Calculated properties

r2SCAN gives Na₄SO₅ in I4, #79 an average volume per atom of 11.6 Å3/atom.
optPBE-vdW predicts that In₃Co₃Pd₂ in P-62m, #189 (remark: doubtful: it includes the strain energy of another functional's geometry) has a formation enthalpy of 0.07 eV per atom.
HSE06 predicts that BeZn6Te7 in R3 has an average volume per atom of 27.9 Å3/atom.
v2-sregTM gives CoCsC₄O₄ in I-4, #82 (-1.5% biaxial strain parallel to (001)) a theoretical direct gap Eg,dir of 3.948 eV.
r2SCAN+rVV10 gives Al₃RhNi₂ in P3m1, #156 a formation enthalpy of -0.31 eV per atom.
r2SCAN+D3(BJ) gives CoMnO₄ in P2₁, #4 (remark: doubtful) a formation enthalpy of -1.48 eV per atom.
PET-MAD-S 1.6 (machine-learned potential) gives YBi₂S₄I in C2/m, #12 (remark: doubtful: it relaxed to a cell whose proportions differ from the given one's by over 8%) an average volume per atom of 27.7 Å3/atom.
PBEsol0 predicts that Cd₂PbSe₃ in P3m1, #156 has a theoretical band-gap energy of 2.16 eV.
PBEsol gives Pb2IrBiO6 in R-3 a DOS within ~0.2 eV of EF of 0.512 states/eV per atom, a Voigt–Reuss–Hill shear modulus of 42.93 GPa, a VRH-averaged elastic modulus E of 114.8 GPa, a νH of 0.337, a vL (polycrystal) of 4.066 km s⁻¹ and a transverse sound velocity vt of the polycrystalline aggregate of 2.015 km s⁻¹.
r2SCAN predicts that SnInCu₆ in P-6m2, #187 has a 589 nm reflectivity of 57.14 %, a RI at 589 nm of 2.430, a k at 589 nm of 3.303, a RI at 193 nm of 1.176 and a k at 193 nm of 1.970.
v2-sregTM predicts that MnB₄ in Immm, #71 has a DOS within ~0.2 eV of EF of 0.117 states/eV per atom, a spin polarisation near the Fermi level of -20.85 % and a largest on-site spin moment of 0.616 μ_B.
r2SCAN predicts that Hf₅Se₄ in I4/m, #87 (with the lattice vectors of Ti₅Se₄) has a DOS within ~0.2 eV of EF of 0.445 states/eV per atom.
HSE06 predicts that MoO₃ in Cmcm, #63 (+1% uniaxial deformation along [010], cell otherwise fixed) has a theoretical direct gap Eg,dir of 1.922 eV. In the lab, MoO3 (orthorhombic alpha-MoO3, Pnma) shows a smallest direct gap of 3.2 eV (nanostructure, diffuse reflectance spectroscopy).
PET-OMat-S (machine-learned potential) gives Cr3Au5 in Cmmm (-1.5% biaxial strain in the (001) plane) (remark: not the ground state) a strain energy of 3.647 meV atom⁻¹ and a direction-averaged in-plane stress σip (positive for tension) of -2.378 GPa.
HSE06 predicts that AlBa₂GeP in P2₁/m, #11 has a theoretical direct gap Eg,dir of 0.868 eV.
r2SCAN predicts that PtTiGe in P2₁/m, #11 has an average volume per atom of 15.6 Å3/atom.
PBEsol predicts that Ni₄Pd₃Fe in I4/mmm, #139 has a magnetic moment per atom of 0.80 μB per atom.
r2SCAN gives RhMn₅ in Cmmm, #65 an incompressibility of 97 GPa.
PBEsol gives Zn₂MgSSe₂ in Imm2, #44 a θD from the mean sound velocity of 280.7 K.
N12-SX gives B₄NPAs₂ in P-4m2, #115 a theoretical band-gap energy of 1.27 eV.
LDA gives ZrS2 in P63mc (+1% biaxial strain in the (0001) plane) a theoretical direct gap Eg,dir of 1.497 eV.
PBEsol predicts that Ga4P3As in I-42m has a formation enthalpy of -0.38 eV per atom.
B3LYP predicts that AlInZn₃Se₆ in R3, #146 (+3% biaxial strain parallel to (0001)) has an absorption edge at α = 10 μm⁻¹ of 3.656 eV, a 589 nm reflectivity of 19.16 %, a RI at 589 nm of 2.557, a k at 589 nm of 0.000, a RI at 193 nm of 2.354 and a k at 193 nm of 1.642.
WC predicts that SnSc₃ in Pm-3m, #221 has a DOS within ~0.2 eV of EF of 1.948 states/eV per atom, an average Fermi velocity of 1.968 10⁵ m/s, a Voigt–Reuss–Hill shear modulus of 33.33 GPa, a VRH-averaged elastic modulus E of 86.30 GPa, a single-crystal elastic constant C11 of 99.17 GPa and a single-crystal elastic constant C12 of 55.53 GPa.